revTPSS gives TiNbTaAl5 (space group P4/mmm) a cell volume per atom of 16.0 Å3/atom.
PBEsol predicts that rocksalt barium oxide (space group Fm-3m) has a cell volume per atom of 20.7 Å3/atom.
PET-OMat-S (machine-learned potential) predicts that zincblende gallium arsenide (at 1.5 GPa) has a cell volume per atom of 23.3 Å3/atom. Experiment gives GaAs (F-43m) at ambient pressure a volume of 22.59 Å³/atom (diffraction).
r2SCAN gives fluorite-type cobalt disilicide (space group Fm-3m) a cell volume per atom of 12.5 Å3/atom. In the lab, it shows a volume of 12.87 Å³/atom (diffraction).
PET-OMAD-S (machine-learned potential) gives cubic LuPd2Sb (space group Fm-3m) a cell volume per atom of 18.4 Å3/atom.
PBEsol predicts that Nowotny–Juza lithium zinc phosphide has a cell volume per atom of 15.2 Å3/atom. As measured, LiZnP (F-43m) has a volume of 16.08 Å³/atom (diffraction).
EAM (force field) gives hcp rhenium (space group P63/mmc) a cell volume per atom of 14.7 Å3/atom. In experiments on Re (P63/mmc), the volume is 14.71 Å³/atom (diffraction).
PBEsol gives Al (space group Fm-3m) a cell volume per atom of 16.1 Å3/atom. Measurements on it find a volume of 16.41 Å³/atom (diffraction).
PW91 predicts that tetragonal VCd3 (space group I4/mmm) has a cell volume per atom of 20.3 Å3/atom.
PET-OMAD-S (machine-learned potential) gives rhombohedral Hf2VB6 (space group R-3m) a cell volume per atom of 9.1 Å3/atom.
vdW-DF-C09 predicts that tetragonal Pd2BC2 (space group I4/mmm) has a cell volume per atom of 10.3 Å3/atom.
PBEsol predicts that rhombohedral CsLuS2 (space group R-3m) has a cell volume per atom of 26.8 Å3/atom.
PET-OMAD-S (machine-learned potential) predicts that cubic Cs3NaI4 (space group Pm-3m) has a cell volume per atom of 51.6 Å3/atom.
MS2 predicts that cubic ZnCu2Ge (space group Fm-3m) has a cell volume per atom of 13.1 Å3/atom.
PBEsol gives trigonal NiRu2Ga3 (space group P-3m1) a cell volume per atom of 12.9 Å3/atom.
PET-OMat-S (machine-learned potential) predicts that rock-salt SrTe (space group Fm-3m) has a cell volume per atom of 38.0 Å3/atom.